Calculated properties

Task: estimate the DFT (r2SCAN) result for LiTaN₂ (R-3m).
Answer: formation energy per atom -1.23 eV atom⁻¹

Q: What does DFT (r2SCAN) give for ZrRe₂ (Fd-3m)?
A: The formation energy per atom is -0.38 eV atom⁻¹.

Q: What does r2SCAN+rVV10 give for InTe (C2/m)?
A: The formation energy per atom is -0.39 eV atom⁻¹.
When InTe (I4/mcm) is measured, the formation enthalpy is -71.2 kJ/mol (298.15 K, direct synthesis in a calorimetric bomb).

Q: What does DFT (r2SCAN) give for KTlCu2O2 (Imm2)?
A: The formation energy per atom is -0.84 eV atom⁻¹.

Q: What does r2SCAN+rVV10 give for BeF₂ (P6/m)?
A: The formation energy per atom is -3.50 eV atom⁻¹.
In the lab, BeF2 (phase not stated) shows a formation enthalpy of -1027 kJ/mol, or -3.548 eV/atom (298 K).

Task: estimate the DFT (PBEsol) result for CsCd₂As₂ (I4/mmm).
Answer: formation energy per atom -0.26 eV atom⁻¹

Q: What does DFT (r2SCAN) give for RhSiP (Pmn2₁)?
A: The formation energy per atom is -0.57 eV atom⁻¹.

Task: estimate the DFT (r2SCAN) result for Na8PdBi7Sb2 (P4/mmm).
Answer: formation energy per atom -0.36 eV atom⁻¹

Task: estimate the DFT (r2SCAN) result for TlCdF₃ (Pm-3m).
Answer: formation energy per atom -2.25 eV atom⁻¹

Q: What does DFT (r2SCAN) give for TiNbO₃N (P-1)?
A: The formation energy per atom is -2.61 eV atom⁻¹.

Q: What does r2SCAN+rVV10 give for Th₂Te₄O₁₁Cl₂ (P-1)?
A: The formation energy per atom is -2.09 eV atom⁻¹.

Q: What does r2SCAN+rVV10 give for LaZn₃P₃ (P6₃/mmc)?
A: The formation energy per atom is -0.74 eV atom⁻¹.

Q: What does r2SCAN+rVV10 give for CsCl-type TlCl?
A: The formation energy per atom is -1.21 eV atom⁻¹.
Measurements on it find a formation enthalpy of -204.9 kJ/mol (298 K).

Q: What does r2SCAN+rVV10 give for CaSiO₂(OH)₂ (Fdd2)?
A: The formation energy per atom is -2.48 eV atom⁻¹.

Task: estimate the r2SCAN+rVV10 result for Ge2Se3 (P21).
Answer: formation energy per atom -0.18 eV atom⁻¹

Task: estimate the r2SCAN+U result for Sr₂MgMoO₆ double perovskite (P2₁/c).
Answer: formation energy per atom -2.87 eV atom⁻¹

Task: estimate the r2SCAN+rVV10 result for Ge23Si4 (Imma).
Answer: formation energy per atom 0.00 eV atom⁻¹

Q: What does r2SCAN+rVV10 give for KLiPo (P4/nmm)?
A: The formation energy per atom is -1.10 eV atom⁻¹.

Task: estimate the DFT (r2SCAN) result for LuF3 (Pm-3m).
Answer: formation energy per atom -4.31 eV atom⁻¹
Experimentally, LuF3 (Pnma) has a formation enthalpy of -1680 kJ/mol.

Q: What does r2SCAN+rVV10 give for SrSb₂SeF (P2₁/m)?
A: The formation energy per atom is -1.69 eV atom⁻¹.

Q: What does DFT (r2SCAN) give for K₂YScO₄ (C2/m)?
A: The formation energy per atom is -3.00 eV atom⁻¹.

Q: What does DFT (r2SCAN) give for Sc₂Mg₂Cd₃Zn (P-4m2)?
A: The formation energy per atom is -0.28 eV atom⁻¹.

Q: What does DFT (r2SCAN) give for NaCu2S2 (R3m)?
A: The formation energy per atom is -0.61 eV atom⁻¹.

Q: What does DFT (r2SCAN) give for MgZnTh₂N₄ (Pmc2₁)?
A: The formation energy per atom is -1.29 eV atom⁻¹.

Task: estimate the DFT (r2SCAN) result for AcNiGe₃ (I4mm).
Answer: formation energy per atom -0.59 eV atom⁻¹

Q: What does r2SCAN+rVV10 give for SrS4O13 (C2/c)?
A: The formation energy per atom is -1.62 eV atom⁻¹.

Task: estimate the DFT (r2SCAN) result for AcBi₂O₄Br (P4/mmm).
Answer: formation energy per atom -2.09 eV atom⁻¹

Q: What does DFT (r2SCAN) give for La₃SiH₄ (P4/mmm)?
A: The formation energy per atom is -0.73 eV atom⁻¹.

Q: What does DFT (r2SCAN) give for NaSbS2 (Cc)?
A: The formation energy per atom is -0.79 eV atom⁻¹.

Q: What does r2SCAN+D4 give for Hg₂IF₃ (Cm)?
A: The formation energy per atom is -1.23 eV atom⁻¹.

Q: What does r2SCAN+D4 give for NbCBr (Pmmn)?
A: The formation energy per atom is -0.53 eV atom⁻¹.

Task: estimate the r2SCAN+rVV10 result for BaPdBi₂ (P4/nmm).
Answer: formation energy per atom -0.67 eV atom⁻¹